Simulation summary

Formula & Symmetry & Case & Functional & Remark & Result & observed \\
\hline
ScInSb4Se8Br2 & - & two-dimensional structure & hybrid DFT (HSE06) & - & ionization energy 5.8 eV & - \\
Mg6S5Se & P3m1, #156 & Sb_Se, substitution level 1/4 & DFT (LDA) & doubtful: the moment doesn't fit the electron count, so bands are partly filled on this k-mesh & total magnetization of the cell 0.556 Bohr magnetons; maximum local spin moment 0.152 Bohr magnetons & - \\
ScGa2AlO6 (scandium gallium aluminum oxide) & Cm, #8 & - & r2SCAN+D3(BJ)-ATM & - & average volume per atom 11 Å3/atom & - \\
MoCr2Si6 & C222 & (001) surface, 12.9 Å film & DFT (LDA) & doubtful: it includes the strain energy of another functional's geometry & surface energy 2.3 J m⁻² & - \\
ordered SnTe0.25S0.75Se & P3m1, #156 & - & optB86b-vdW & - & electron effective mass 0.36 m0 & - \\
indium phosphide (InP) & - & (110) surface plane, 12.6 Å thick film & PBE0@PBE & - & ionization energy 5.9 eV & ionisation energy 5.69 eV ((110) face, photoelectric threshold) \\
TiNbO4 & Cmmm & (100) surface, 13.2 Å film & DFT-PBE & doubtful: it includes the strain energy of another functional's geometry & surface energy 0.5 J m⁻² & - \\
ordered Sn0.5Ge0.5N & Ima2, #46 & - & HSE06@PBE & - & calculated bandgap energy 1.1 eV & - \\
Cs2SBr3I3 & R3m, #160 & - & DFT (LDA) & - & calculated bandgap energy 0.4 eV & - \\
zirconium nitride (ZrN) & P63/mmc, #194 & (10-10) surface plane, 8.2 Å thick film & DFT (r2SCAN) & - & calculated bandgap energy 0.0 eV & bulk ZrN (phase not stated): band gap 0 eV (metallic, no gap) \\
Sb2SeTe2 & R3m, #160 & two-dimensional structure, 1L & PBEsol+D3(BJ) & - & calculated bandgap energy 0.8 eV & bulk Sb2SeTe2 (alloy, R-3m): band gap 0.38 eV (4.2 K, infrared transmission) \\
TiV3Al2C2 & P3m1 & - & DFT-PBEsol & - & bulk modulus B 174 GPa & - \\
IrCo & C2/m & - & DFT-PBEsol & without LO-TO splitting & top zone-centre optical mode 253 1/cm & - \\
rocksalt zinc oxide & Fm-3m, #225 & (110) surface plane, 4.5 Å thick film & PET-MAD-S 1.6 (machine-learned potential) & - & surface energy 1.9 J m⁻² & - \\
GaBN2 & P3m1, #156 & neutral V_N (next to 3 B and 1 Ga), 36-atom simulation cell & DFT (r2SCAN) & - & calculated maximum gap around the Fermi energy 2.452 eV; calculated occupied-unoccupied gap 0.000 eV & - \\
MoRu3 intermetallic & P63/mmc, #194 & (0001) surface plane, 4.3 Å thick film & DFT-PBEsol & - & density of states within about 0.2 eV of the Fermi energy 1.132 states/eV per atom & - \\